First-principles data

compound & symmetry & system & functional & magnetic moment [μ_B/atom] & experimental value \\
\hline
VSnS$_2$Se$_2$ & P3m1 & +0.8% equibiaxial strain in (0001) & LDA & 0.17 & - \\
Nb$_3$VO$_8$ & Cmmm & - & LDA & 0.19 & - \\
MnVAsP & P3m1 & pressurized to 1.5 GPa & PBEsol & 0.38 & - \\
CuCrO$_2$ & C2/m & - & mBJ & 0.00 & - \\
MnNbF$_7$ & P2$_1$/m & - & r2SCAN & 0.56 & - \\
TiFePt2Ni4 & Pmmm & on the lattice of MnFePt2Ni4 & LDA & 0.58 & - \\
KCoO$_2$ & I$\bar{4}$ & +0.75% equibiaxial strain in (001) & PBE & 0.00 & - \\
Ba$_4$CrMo$_2$O$_{12}$ & R$\bar{3}$m & - & PBE+U & 0.10 & - \\
Na$_4$Co$_2$O$_5$ & P2$_1$/c & - & r2SCAN & 0.00 & - \\
BiMnCo$_2$O$_6$ & Cmcm & - & PBE+U & 0.40 & - \\
VOCl & - & two-dimensional structure, strained -2% along both in-plane axes & HSE06 & 0.67 & - \\
1T-FeCl$_2$ & - & initially octahedrally coordinated, 1T & PBEsol & 1.33 & FeCl2 (R-3m): saturation moment per atom = 1.467 μB (single crystal, in a saturating field, 4.2 K, saturation magnetisation above the metamagnetic transition) \\